Calculated properties

| formula | space group | case | functional | remark | result | observed |
|---|---|---|---|---|---|---|
| Ti3TaSn2 | P-3m1 | (10-10) surface, 16.1 Å film | EV93 | - | computed band gap 0.00 eV | - |
| TiHf6Zr2 | Amm2 | - | OFR2 | - | formation energy 0.05 eV/atom | - |
| Ag3Al | C2/c | (001)-oriented surface, 9.4 Å thick film | mBEEF | doubtful | density of states within about 0.2 eV of the Fermi level 0.319 states/eV per atom | - |
| Ti2MoAl | P4/mmm | V_Mo^× defect, 32-atom supercell, referenced to the pure elements | HSE06 hybrid DFT | doubtful: it includes the strain energy of another functional's geometry | formation energy 2.82 eV | - |
| ordered Mg0.5Zn0.5O | Pna21 | (100)-oriented surface, 8.5 Å thick film | HSE06 hybrid DFT | - | computed band gap 3.65 eV | Mg0.5Zn0.5O (alloy): band gap 4.5 eV (film, metastable solid solution) |
| ZrTe2 | R-3m | two-dimensional structure, 1L | HSE06+D3(BJ) | - | work function 4.88 eV | - |
| Fe2RuNi2Cu | C2 | - | r2SCAN meta-GGA | - | net magnetic moment 1.11 μB/atom | - |
| PtIBrCl | C2 | - | mBEEF | - | computed band gap 0.77 eV | - |
| MnPt7Ge2 | I4/mmm | (100)-oriented surface, 3.9 Å thick film | DFT (PBEsol) | - | spin polarisation near the Fermi level 2.13 %; largest spin moment on one atom 3.975 μB | - |
| Cs2HfCl4Br2 | C2/m | (100)-oriented surface, 12.7 Å thick film | HISS+SOC | - | electron affinity 1.79 eV | - |
| SrAu2Cu | R-3m | (10-10)-oriented surface, 5.1 Å thick film | HSE06 hybrid DFT | doubtful: it includes the strain energy of another functional's geometry | surface energy 0.82 J/m2 | - |
| Bi2In3SbTe9 | - | two-dimensional structure | r2SCAN+rVV10+SOC | - | computed widest gap near the Fermi level 0.388 eV; computed gap between filled and empty levels 0.388 eV | - |
| Pt3Ag2 | R-3m | (10-11)-oriented surface, 9.6 Å thick film | HSE06 hybrid DFT | - | work function 4.92 eV | - |
| UPS | P4/nmm | Cl substituting for S, 1 in 8 | PET-OMat-S (machine-learned potential) | - | substitution energy 0.55 eV | - |
| Sc2MnFeCGe2 | Cm | (010)-oriented surface, 9.2 Å thick film | DFT-LDA | doubtful: it includes the strain energy of another functional's geometry | surface energy 2.48 J/m2 | - |
| In2CoNiSb2 | R3m | - | vdW-DF-C09 | - | density of states within about 0.2 eV of the Fermi level 0.388 states/eV per atom | - |
| Ba2Au3Sn4Bi | P-4m2 | Ba_i^× defect, 30-atom supercell, referenced to the pure elements | r2SCAN meta-GGA | doubtful | formation energy 0.82 eV | - |
| ZrMnPt2 | I4/mmm | Al_Pt defect, substituted fraction x = 1/16 | MACE-MPA-0 (machine-learned potential) | - | substitution energy 0.86 eV | - |
| MgHfNi | P-62m | - | SevenNet-0 (machine-learned potential) | - | bulk modulus 110 GPa | - |
| PdNiAu6 | I4/mmm | - | SevenNet-l3i5 (machine-learned potential) | - | lowest optical phonon at the zone centre (negative if imaginary) 45.63 cm⁻¹ | - |
| CoAs2O6 | P-31m | - | HISS | not the ground state | largest spin moment on one atom 2.775 μB | ordered moment 2.66 μB (for Co, low-temperature neutron powder diffraction) |
| TiCuAl2 | Cm | W_Ti defect, substituted fraction x = 1/9 | r2SCAN+SOC | - | density of states within about 0.4 eV of the Fermi level 0.593 states/eV per atom | - |
| NaHgF3 | R3c | - | DFT (PBEsol) | - | lowest optical phonon at the zone centre (negative if imaginary) 79.37 cm⁻¹ | - |
| anti-NiAs-type NbN | - | B_N defect, substituted fraction x = 1/18 | r2SCAN+D3(BJ) | - | density of states within about 0.4 eV of the Fermi level 0.252 states/eV per atom | - |